Simulation summary

## La$_{3}$AsO in No. 221
HSE06 hybrid DFT results
theoretical band gap: 0.00 eV

## PbZrO$_{4}$ in No. 88
HSE06 hybrid DFT results
theoretical band gap: 2.94 eV

## Ba$_{2}$Bi$_{2}$O$_{5}$ in No. 14
an optimally tuned hybrid with spin-orbit coupling results
theoretical band gap: 3.18 eV

## NiGe(BO3)2 in R-3
r2SCAN+U results
theoretical band gap: 4.42 eV

## Li$_{4}$Sn$_{2}$Si$_{3}$O$_{12}$ in No. 167
r2SCAN meta-GGA results
theoretical band gap: 4.22 eV

## ordered Ca$_{3}$Mg$_{0.875}$Cd$_{0.125}$O$_{4}$ in No. 69
r2SCAN0 results
theoretical band gap: 6.70 eV

## GaAl$_{2}$P$_{3}$ in No. 9
r2SCAN+rVV10 results
theoretical band gap: 1.86 eV

## SrAgTeF in No. 129
G0W0 with spin-orbit coupling results
theoretical band gap: 2.38 eV

## CuHg$_{2}$AlS$_{4}$ in No. 121
HSE06 hybrid DFT results
theoretical band gap: 1.45 eV

## orthorhombic Ba$_{2}$SiO$_{4}$
HSE06 hybrid DFT results
theoretical band gap: 6.42 eV

## ScNbN$_{2}$ in No. 194
HSE06 hybrid DFT results
theoretical band gap: 0.40 eV

## SiAsTe3 in R-3
DD-RSH-CAM with spin-orbit coupling results
theoretical band gap: 0.85 eV

## anatase-type TaON
r2SCAN+rVV10 results
theoretical band gap: 1.92 eV
measured: TaON (P21/c): band gap 2.5 eV

## β-MgMoO$_{4}$
r2SCAN meta-GGA results
theoretical band gap: 4.11 eV
measured: band gap 4.97 eV (single crystal, optical absorption edge)

## HgSiF6 in R-3
r2SCAN+rVV10 results
theoretical band gap: 3.70 eV

## Hf8Si(CN2)3N10 in C2/m, no spin
r2SCANh results
theoretical band gap: 2.36 eV

## Y2HfO5 in Cmcm
evGW0 results
theoretical band gap: 6.56 eV

## monoclinic KHoW$_{2}$O$_{8}$
HSE06 hybrid DFT results
remark: 4f levels left out
theoretical band gap: 5.21 eV

## RbCaAs in No. 129
r2SCAN+rVV10 results
theoretical band gap: 1.87 eV

## ordered Cd$_{0.2}$Zn$_{0.8}$Te in No. 82
r2SCANh results
theoretical band gap: 2.18 eV

## CuInSiTe$_{4}$ in No. 82
HSE06+D3 results
theoretical band gap: 1.49 eV

## K4CdAs2 in R-3m
HSE06 hybrid DFT results
theoretical band gap: 1.24 eV

## TiSi$_{15}$S$_{32}$ in No. 82
B3LYP results
theoretical band gap: 3.29 eV

## InPS4 in I-4
evGW0 results
theoretical band gap: 4.07 eV
measured: band gap 3.44 eV

## Ca$_{3}$AlSb$_{3}$ in No. 62
G0W0 with spin-orbit coupling results
theoretical band gap: 0.93 eV
measured: band gap 0.65 eV

## ordered In$_{0.25}$Ga$_{0.75}$Se in No. 6
HSE06 hybrid DFT results
theoretical band gap: 1.68 eV

## ordered Mg$_{0.25}$Zn$_{0.75}$Se in No. 215
DD-RSH-CAM with spin-orbit coupling results
theoretical band gap: 3.21 eV

## CaY$_{2}$S$_{4}$ in No. 62
evGW0 results
theoretical band gap: 3.55 eV

## Ra5Si2N6 in P212121
G0W0 with spin-orbit coupling results
theoretical band gap: 1.80 eV

## CdSiAsP in No. 24
HSE06 hybrid DFT results
theoretical band gap: 1.86 eV

## LiBaYTe3 in Cmcm
HSE06 hybrid DFT results
theoretical band gap: 1.56 eV

## Rb$_{3}$GeO$_{3}$(NH$_{2}$) in No. 2
HSE06 hybrid DFT results
theoretical band gap: 4.72 eV